We ran DFT-PBEsol on substitutional Ge on the In site (Ge_In) in Ga2InN3 [P3m1, #156] (1 of 4 replaced) and found that its a is 3.275 Å, its cell parameter along the c axis is 8.034 Å, its average nearest-neighbor distance at the 4-coordinate dopant site is 1.886 Å and its relative variation of the volume per atom is -2.103 %.
When substitutional Cl on the O site (Cl_O) in CrBO3 [R-3c, #167] (with 8.33% chlorine) is calculated with DFT-PBEsol, the a is 4.680 Å, the cell parameter along the c axis is 14.77 Å, the mean nearest-neighbor distance dNN of the dopant site is 1.832 Å and the relative variation of the volume per atom is 9.045 %.
When SiO2 [Cc, #9] is calculated with DFT-PBEsol, the a is 5.085 Å, the b-axis lattice constant is 8.733 Å, the cell parameter along the c axis is 8.384 Å, the mass per unit volume is 2.145 g/cm^3, the average nearest-neighbor distance is 1.616 Å and the β (conventional cell) is 91.53 degrees. Experimentally, it has a = 18.49, b = 4.991 Å (single crystal, single-crystal X-ray diffraction, on the paper's own axes) and a density of 2.27 g/cm³ (tridymite (monoclinic)).
When substitutional As on the S site (As_S) (next to 3 Ti) in HfTiS4 [P-3m1, #164] (1 of 16 replaced) is calculated with PBE+D3(BJ), the a is 3.496 Å, the cell parameter along the c axis is 11.16 Å, the average nearest-neighbor distance at the 3-coordinate dopant site is 2.573 Å and the relative variation of the volume per atom is -0.812 %.
When O substituting for F in ZnZrF6 [Fm-3m] (4.17% O) is calculated with DFT-r2SCAN, the a is 8.065 Å, the average nearest-neighbor distance at the 2-coordinate dopant site is 2.017 Å and the relative variation of the volume per atom is 0.387 %.
When Mg4HfN4 [P-43m] is calculated with DFT-PBEsol, the a is 4.885 Å.
We ran PBE+D3(BJ) on Sc substituting for W in NbWSe4 [P-6m2] (1 in 4) and found that its a is 3.405 Å, its cell parameter along the c axis is 12.53 Å, its average nearest-neighbor distance at the 6-coordinate dopant site is 2.634 Å and its relative variation of the volume per atom is 2.234 %.
When In3GaP4 [Amm2] (under +2.25% of biaxial strain in the (001) plane) is calculated with DFT-PBEsol, the a is 4.170 Å, the b-axis lattice constant is 8.345 Å and the cell parameter along the c axis is 11.26 Å.
We ran DFT-PBE on W substituting for Ti (site 2 of 2) in HfTi3N4 [R-3m] (1 in 12) and found that its a is 3.072 Å, its cell parameter along the c axis is 29.88 Å, its average nearest-neighbor distance at the 6-coordinate dopant site is 2.182 Å and its relative variation of the volume per atom is 0.287 %.
We ran DFT-PBEsol on substitutional Ga on the Tl site (Ga_Tl) in Zr3Tl [Pm-3n, #223] (1 of 8 replaced) and found that its a is 5.567 Å, its average nearest-neighbor distance at the 12-coordinate dopant site is 3.058 Å and its relative variation of the volume per atom is -0.931 %.
We ran DFT-PBEsol on SrMg2Bi2 [P-3m1] and found that its a is 4.792 Å and its cell parameter along the c axis is 7.887 Å.
We ran DFT-PBEsol on Pb3Ti2SnO9 [Pm, #6] and found that its a is 5.716 Å, its b-axis lattice constant is 3.959 Å and its cell parameter along the c axis is 8.904 Å.
We ran DFT-PBEsol on LiBiO3 [R-3c] and found that its a is 5.406 Å, its cell parameter along the c axis is 14.25 Å, its mass per unit volume is 7.289 g/cm^3, its average nearest-neighbor distance is 1.947 Å and its minimum distance between any two atoms is 1.904 Å.
When substitutional S on the C site (S_C) in Zr3CN [R3c, #161] (with 12.5% sulfur) is calculated with DFT-PBE, the a is 5.740 Å, the cell parameter along the c axis is 16.02 Å, the average nearest-neighbor distance at the 6-coordinate dopant site is 2.481 Å and the relative variation of the volume per atom is 1.762 %.
When substitutional Hf on the Na site (Hf_Na) in cubic Laves phase NaAu2 (1 of 8 replaced) is calculated with DFT-PBE, the a is 7.909 Å, the average nearest-neighbor distance at the 16-coordinate dopant site is 3.282 Å and the relative variation of the volume per atom is -1.168 %.
We ran DFT-PBE on substitutional As on the C site (As_C) in Si2GeC [P6_3mc, #186] (1 of 8 replaced) and found that its a is 3.567 Å, its cell parameter along the c axis is 11.89 Å, its average nearest-neighbor distance at the 4-coordinate dopant site is 2.445 Å and its relative variation of the volume per atom is 5.760 %.